Simulation summary

- PtNiSi (F-43m), (110) surface, 5.9 Å film: GGA-PBE surface energy 1.40 J/m2
- SnS2 (No. 141): GGA-PBE theoretical widest gap near the Fermi level 1.200 eV, theoretical gap between filled and empty levels 1.200 eV; vs lab value: SnS2 (CdI2 type, P-3m1): band gap = 2.22 eV (single crystal, 300 K, indirect, allowed transitions, optical absorption)
- NbWS3Se (No. 156), neutral point defect V_{W}, simulation box of 24 atoms: DFT-LDA density of states within about 0.4 eV of the Fermi level 0.629 states/eV per atom
- La2YSe3 (No. 71): GGA-PBEsol density of states within about 0.4 eV of the Fermi level 0.552 states/eV per atom, Drude plasma energy (mean over directions) 5.360 eV, resistivity times mean free path, ρλ (mean over directions) 12.29 10⁻¹⁶ Ω m², energy of mixing from LaSe and YSe in the Fm-3m structure 10.03 meV/atom
- MgZn4SSe4 (No. 8), point defect Te_{Se} (site 3 of 4), on 1 of 12 sublattice sites: HSE06@PBE theoretical widest gap near the Fermi level 2.096 eV, theoretical gap between filled and empty levels 2.096 eV
- fluorite-type CoSi2 (Fm-3m), Pd substituting for Co, 25% Pd: GGA-PBE lattice constant a 5.476 Å, mean distance from the doped site to its 8 nearest neighbours 2.468 Å, change in volume per atom 5.960 %
- (010) In2Sb2SeTe5 surface (No. 8), thickness t = 6.4 Å: GGA-PBE electron affinity 4.31 eV
- AlB3N4, two-dimensional crystal: rSCAN theoretical band gap 4.59 eV
- (11-20) CuPt-ordered GaAlAs2 surface, thickness t = 4.1 Å: PBE+D3(BJ) (remark: doubtful: it includes the strain energy of another functional's geometry) surface energy 0.72 J/m2
- In2AlAs3 (I-4m2): rSCAN theoretical widest gap near the Fermi level 0.742 eV, theoretical gap between filled and empty levels 0.742 eV
- Mg2ZnCd3O6 (No. 8): PBEsol+D3(BJ) (remark: doubtful: it includes the strain energy of another functional's geometry) energy of formation -1.64 eV/atom
- PdNb2SeS5, two-dimensional crystal: PW91 (remark: doubtful: it includes the strain energy of another functional's geometry) energy of formation -0.80 eV/atom
- TiPt3Si3Ge (No. 6): GGA-PBE density of states within about 0.4 eV of the Fermi level 0.494 states/eV per atom
- ferroelectric LiTaO3: MACE-MPA-0 (machine-learned potential) volume 10.9 Å³/atom; vs lab value: volume = 10.57 Å³/atom (293 K, diffraction)
- MnFe, (101) film, about 8 Å thick ({111} on the underlying cubic axes), with Co for the outermost Mn: GGA-PBE (remark: doubtful: the cells may be in different spin or electronic states, so their differences needn't come from the stated change) net moment 0.81 μB/atom
- rock-salt TaC (Fm-3m), neutral O interstitial, 32-atom cell, C-rich: GGA-PBE defect formation energy 2.30 eV
- GaAl2N3 (No. 156), point defect Hg_{Ga}, on 1 of 4 sublattice sites: GGA-PBEsol lattice constant a 3.146 Å, lattice constant c 7.799 Å, mean distance from the doped site to its 4 nearest neighbours 2.189 Å, change in volume per atom 3.358 %
- Sn2GeS2Se4, point defect As_{Se} (site 1 of 4) in a sheet, 12.5% As doping: GGA-PBE (remark: doubtful) net spin moment of the cell 0.006 μB, largest spin moment on one atom 0.001 μB
- MgZnCdHgSe4 (No. 6): GGA-PBE mean electron mass 0.07 m_e
- In3GaSe2S2 (No. 160), point defect Te_{Se} (next to 3 In), on 1 of 8 sublattice sites: PET-OMat-S (machine-learned potential) (remark: doubtful: it includes the strain energy of another functional's geometry) substitution energy 0.58 eV
- SiO2 (Cc), (010) surface, 4.4 Å film: HSE06@PBE theoretical band gap 7.25 eV; vs lab value: bulk SiO2 (phase not stated): band gap = 9.0 eV (300 K)
- Sb2SSeTe (No. 160), neutral point defect Sb_{S}, simulation box of 35 atoms: PBE+D3(BJ) mean outward shift of the defect site's first shell of neighbours 0.025 Å, largest shift of a host atom 0.117 Å
- SnGeSi4 (No. 4), neutral point defect Ge_{Si} (next to 2 Ge and 2 Sn), relative to the pure elements, supercell of 24 atoms: DFT-LDA (remark: doubtful: it relaxed to a cell whose proportions differ from the given one's by over 8%) defect formation energy -0.07 eV
- (11-20) HgZnTe2 surface (No. 156), thickness t = 6.7 Å: GGA-PBEsol surface energy 0.20 J/m2
- Ca3ZnCu2O6 (No. 10), neutral point defect H_{i}, relative to the pure elements, supercell of 24 atoms: r²SCAN defect formation energy 0.33 eV
- MgHgS2 (No. 115), neutral point defect Mg_{i}, simulation box of 32 atoms: r²SCAN theoretical widest gap near the Fermi level 1.002 eV, theoretical gap between filled and empty levels 0.494 eV
- La2O2Se (P-3m1), S substituting for Se, 1 in 6: GGA-PBE substitution energy -0.25 eV
- CuPt-ordered InGaP2 (R3m), (11-20) surface, 8.0 Å film: GGA-PBE electron affinity 3.98 eV
- Al4Hf2C5 (No. 166): DFT-LDA density of states within about 0.4 eV of the Fermi level 0.149 states/eV per atom
- Sc4AlN5 (No. 12): GGA-PBE shortest distance between two atoms 2.149 Å
- MgTiSnO5 (Cmc21): GGA-PBEsol (remark: doubtful: it includes the strain energy of another functional's geometry) energy of mixing from MgTi2O5 and MgSn2O5 in the Cmcm structure 29.00 meV/atom
- (001) Cu2As surface (No. 129), thickness t = 11.9 Å: GGA-PBE mean distance to the nearest neighbour 2.544 Å, distance between the film's outermost nuclei 9.648 Å, shortest distance between two atoms 2.467 Å